- Y3Mg2Pd3 (P63/mcm), (11-22) surface: r2SCAN meta-GGA E_vac − EF 3.34 eV
- calcium tin iridium oxide (Ca7Sn16IrO32) (P1): HSE06 hybrid DFT calculated bandgap 2.66 eV
- Zr6PtSn (Pm-3): r2SCAN meta-GGA E_f -0.51 eV/atom
- orthorhombic AgInS2: HSE06 hybrid DFT calculated Eg^dir 1.61 eV; vs lab value: band gap 1.94 eV (powder, diffuse reflectance)